Calculated properties

At the GGA-PBEsol level, LiCrPb6S2 (Cm, #8) shows an enthalpy of formation of -0.37 eV/atom.

At the r²SCAN level, Cs2CuF6 (I4/mmm, #139) shows an enthalpy of formation of -2.22 eV/atom.

According to r²SCAN, Os4Al13 (C2/m) has an enthalpy of formation of -0.50 eV/atom.

At the r²SCAN level, Cs2Ti2Sb2O (C2/m, #12) shows an enthalpy of formation of -1.15 eV/atom.

According to optB86b-vdW, Si2O3ClF (P3, #143) has an enthalpy of formation of -2.65 eV/atom.

According to r²SCAN, Y2Ir5B4 (Fmmm, #69) has an enthalpy of formation of -0.83 eV/atom.

At the r2SCAN+U level, CaFeO2Cl (C2/m, #12) shows an enthalpy of formation of -2.37 eV/atom.

At the r2SCAN+rVV10 level, CuPt-ordered InGaSb2 (R3m) shows an enthalpy of formation of -0.18 eV/atom.

At the r2SCAN+rVV10 level, K2SnAs2S6 (P-3, #147) shows an enthalpy of formation of -0.74 eV/atom.

According to r2SCAN+D4, CdZn(OH)4 (P2_1, #4) (spin-unpolarized) has an enthalpy of formation of -1.22 eV/atom.

Measurements on BiCuSe2 (phase not stated) find a formation enthalpy of -105.9 kJ/mol (298 K, EMF). According to r2SCAN+rVV10, BiCuSe2 (P3m1) has an enthalpy of formation of -0.30 eV/atom.

According to r²SCAN, ThUO2N2 (R-3m, #166) has an enthalpy of formation of -2.76 eV/atom.

At the GGA-PBE level, Rb2NaAgTe2 (P-4m2, #115) shows an enthalpy of formation of -0.81 eV/atom.

According to r²SCAN, ScZrAl2 (Amm2) has an enthalpy of formation of -0.46 eV/atom.

According to r²SCAN, CeB2C2 (P4/mbm, #127) has an enthalpy of formation of -0.52 eV/atom.

At the r²SCAN level, YNi2B2 (C2/c, #15) (spin-unpolarized) shows an enthalpy of formation of -0.59 eV/atom.

According to r2SCAN+rVV10, RbAuHfTe3 (P-1, #2) has an enthalpy of formation of -0.88 eV/atom.

At the r2SCAN+rVV10 level, Ag3ScCl6 (R-3, #148) shows an enthalpy of formation of -1.39 eV/atom.

According to r2SCAN+rVV10, Li2BaSb2 (I4/mmm) has an enthalpy of formation of -0.95 eV/atom.

At the r²SCAN level, ScMgSi (Pnma, #62) shows an enthalpy of formation of -0.51 eV/atom.

According to r²SCAN, La2PdH2O2 (I4/mmm, #139) has an enthalpy of formation of -2.07 eV/atom.

At the r2SCAN+rVV10 level, Lu2Se3 (Fddd) shows an enthalpy of formation of -2.10 eV/atom.

At the r2SCAN+U level, Rb2FeI3Br (P21) shows an enthalpy of formation of -1.25 eV/atom.

According to r2SCAN+rVV10, CuMnF4 (I4/mcm, #140) has an enthalpy of formation of -2.40 eV/atom.

At the r²SCAN level, LiMn2Fe4S8 (P-42m, #111) shows an enthalpy of formation of -0.77 eV/atom.

At the GGA-PBE level, Na4MoO5 (P-1, #2) shows an enthalpy of formation of -1.87 eV/atom.

At the r2SCAN+rVV10 level, BaCdSb2 (I4/mmm) shows an enthalpy of formation of -0.76 eV/atom.

According to r2SCAN+U, barium monoferrite (Ama2, #40) has an enthalpy of formation of -2.16 eV/atom.

According to r2SCAN+rVV10, Ag2Te4IBr (C2, #5) has an enthalpy of formation of -0.14 eV/atom.

According to r²SCAN, ThNiIn (P-62m, #189) has an enthalpy of formation of -0.52 eV/atom.

Experiment gives Ag2Se (P212121) a formation enthalpy of -42.8 kJ/mol (at 298 K, by solid-state galvanic cell measurements). According to r2SCAN+rVV10, silver(I) selenide (Cmc2_1, #36) has an enthalpy of formation of -0.10 eV/atom.

According to r2SCAN+U, Na3Ni2O5 (P2_1/m, #11) has an enthalpy of formation of -1.28 eV/atom.